Computed values

Q: What does r2SCAN-L give for tetragonal Ag2 Cs2 S4 Ti1 [P42/mcm]?
A: The theoretical minimum direct band gap is 1.95 eV.

Q: What does PBE0 give for WCl4 [C2/m]?
A: The length of lattice vector a is 13.393 angstrom, the b lattice parameter is 6.445 angstrom, the c lattice constant is 8.708 angstrom and the ∠(a, c) is 130.20 °.
In experiments on it, a = 11.782, b = 6.475, c = 8.062 Å (single crystal, single-crystal X-ray diffraction, on the paper's own axes).

Task: estimate the PBE0 result for rock-salt cesium fluoride [Fm-3m] (remark: of the electrons alone, at long wavelengths).
Answer: RI 1.48 and linear birefringence 0.000
When it is measured, the refractive index is 1.481 (at 589 nm).

Q: What does r2SCAN+D4 give for CoP3 [Im-3]?
A: The mean atomic volume is 14 Å^3/atom.
Experimentally, CoP3 (Im-3) has a volume of 14.33 Å³/atom (diffraction).

Task: estimate the revPBE+D3 result for Be3Al2Si6O18 beryl.
Answer: C33 265 GPa, C44 59.6 GPa and C66 83.3 GPa
Experimentally, it has a C33 of 277.6 GPa (beryl, single crystal, 298 K), a C44 of 66.1 GPa (hexagonal, single crystal, 298 K) and a C66 of 97.25 GPa (beryl).

Q: What does LAK give for franklinite (zinc ferrite)?
A: The mean atomic volume is 11 Å^3/atom.
Experiment gives ZnFe2O4 (Fd-3m) a volume of 10.74 Å³/atom (diffraction).

Task: estimate the vdW-DF-cx result for alpha-KHF2 [I4/mcm].
Answer: mean atomic volume 14 Å^3/atom
In the lab, it shows a volume of 13.68 Å³/atom (diffraction).

Task: estimate the LC-ωPBE result for cubic HoN (holmium nitride) [Fm-3m] (on the r2SCAN structure) (remark: 4f levels left out).
Answer: theoretical minimum direct band gap 6.11 eV
As measured, HoN (Fm-3m) has a smallest direct gap of 1.48 eV (film, optical spectroscopy).

Q: What does BEEF-vdW give for cobalt triantimonide skutterudite?
A: The speed of sound for longitudinal waves is 4.53 km s⁻¹, the speed of sound (shear) is 2.74 km s⁻¹ and the θ_Debye is 310 K.
When it is measured, the longitudinal speed of sound is 4.59 km/s, the transverse speed of sound is 2.64 km/s (skutterudite, 298 K, 99.5% dense) and the Debye temperature is 307 K (skutterudite).

Q: What does PBE+U give for orthorhombic yttrium orthoferrite [Pnma]?
A: The ε(0) is 30.

Q: What does vdW-DF3-opt2 give for chalcopyrite AgFeSe2?
A: The mean atomic volume is 23 Å^3/atom.

Task: estimate the revPBE result for orthorhombic BaMgF4 (barium magnesium fluoride) [Cmc21].
Answer: electronic contribution to the dielectric constant 2.22